First-principles data

When ordered Hg<sub>0.125</sub>Zn<sub>0.875</sub>Se<sub>0.125</sub>Te<sub>0.875</sub> [Pm] (-2% uniaxial strain parallel to [001]) is calculated with PBEsol, the computed lowest direct bandgap is 0.546 eV.

When rhombohedral RbGeI<sub>3</sub> [R3m] (-3% biaxial strain parallel to (10-10)) is calculated with HSEsol, the computed lowest direct bandgap is 0.244 eV.

In the lab, Ga0.5Al1.5O3 (alloy, R-3c) shows a band gap of 7.88 eV (film, XPS energy-loss onset). When ordered Ga<sub>0.5</sub>Al<sub>1.5</sub>O<sub>3</sub> [R3] (+2.4% (0001) biaxial strain, out-of-plane dimension fixed) is calculated with r²SCAN, the computed lowest direct bandgap is 4.704 eV.

We ran HSE06 on an isolated sheet of SnZrS<sub>4</sub> and found that its computed lowest direct bandgap is 1.841 eV.

When BHfN<sub>2</sub>Cl [I-4m2] is calculated with r²SCAN, the computed lowest direct bandgap is 3.597 eV.

We ran PBE on MgS [R3m] and found that its computed lowest direct bandgap is 3.379 eV.

When MgSnO2 [P4mm] is calculated with LDA, the computed lowest direct bandgap is 1.869 eV.

When ordered Hf<sub>0.75</sub>Ti<sub>0.25</sub>S<sub>2</sub> [I-42m] (3 GPa) is calculated with PBE, the computed lowest direct bandgap is 0.610 eV.

Experimentally, unstrained W0.5Mo0.5S2 (alloy, P63/mmc) has a smallest direct gap of 1.92 eV (80 K, reflectance). When ordered W<sub>0.5</sub>Mo<sub>0.5</sub>S<sub>2</sub> [R3m] (+0.75% biaxial strain parallel to (0001)) is calculated with GFN1-xTB (tight binding) (remark: doubtful: it relaxed to a cell whose proportions differ from the given one's by over 8%), the computed lowest direct bandgap is 1.104 eV.

When ordered In<sub>0.2</sub>Al<sub>0.8</sub>Sb [R3m] (2 GPa) is calculated with r²SCAN, the computed lowest direct bandgap is 1.269 eV.

When a sheet of SnSSe is calculated with PBEsol, the computed lowest direct bandgap is 1.374 eV.

When CaSb<sub>2</sub>O<sub>6</sub> [P-31m] (in the unit cell of PbSb<sub>2</sub>O<sub>6</sub>) is calculated with PBEsol, the computed lowest direct bandgap is 2.694 eV.